First-principles data

As measured, bulk MoP2 (orthorhombic Cmc21) has a band gap of 0 eV (metallic, no gap). We ran HISS on the (100) facet of MoP2 (Cmc21) (7.8 Å slab) and found that its computed energy band gap is 0.00 eV.
We ran DFT (LDA) on NbAg (Pm-3m) and found that its computed energy band gap is 0.00 eV.
We ran DFT-HSE06 on the (100) surface of AlTiTaO6 (P42nm) (9.2 Å film) and found that its computed energy band gap is 4.19 eV.
When the (010) facet of Sr5N2S2 (C2/m) (9.7 Å slab) is calculated with HISS, the computed energy band gap is 1.78 eV.
When Ta5Nb2Ni6 (R-3m) is calculated with HISS, the computed energy band gap is 0.00 eV.
We ran DFT-HSE06 on the (11-20) facet of Hf3RhS6 (R-3) (9.1 Å slab) and found that its computed energy band gap is 0.00 eV.
We ran DFT-r2SCAN on the (001) surface of CaAg3Ga3 (P21/m) (8.9 Å film) and found that its computed energy band gap is 0.00 eV.
We ran DFT-HSE06 on the (10-10) facet of MgPd3Cu2 (P-3m1) (11.1 Å slab) and found that its computed energy band gap is 0.00 eV.
We ran PBEsol+DMFT on the (10-10) facet of CoAgAl2 (P-3m1) (9.8 Å slab) and found that its computed energy band gap is 0.00 eV.
We ran DFT-r2SCAN on the (010) facet of Ca2Mg3Au2Ga (Cm) (6.5 Å slab) and found that its computed energy band gap is 0.00 eV.
When an atomically thin sheet of GeAs2Te4 (R-3m) (1L nanosheet) is calculated with HISS, the computed energy band gap is 0.86 eV.
When Mg5Rh6Bi (Cmmm) is calculated with DFT-PBEsol, the computed energy band gap is 0.00 eV.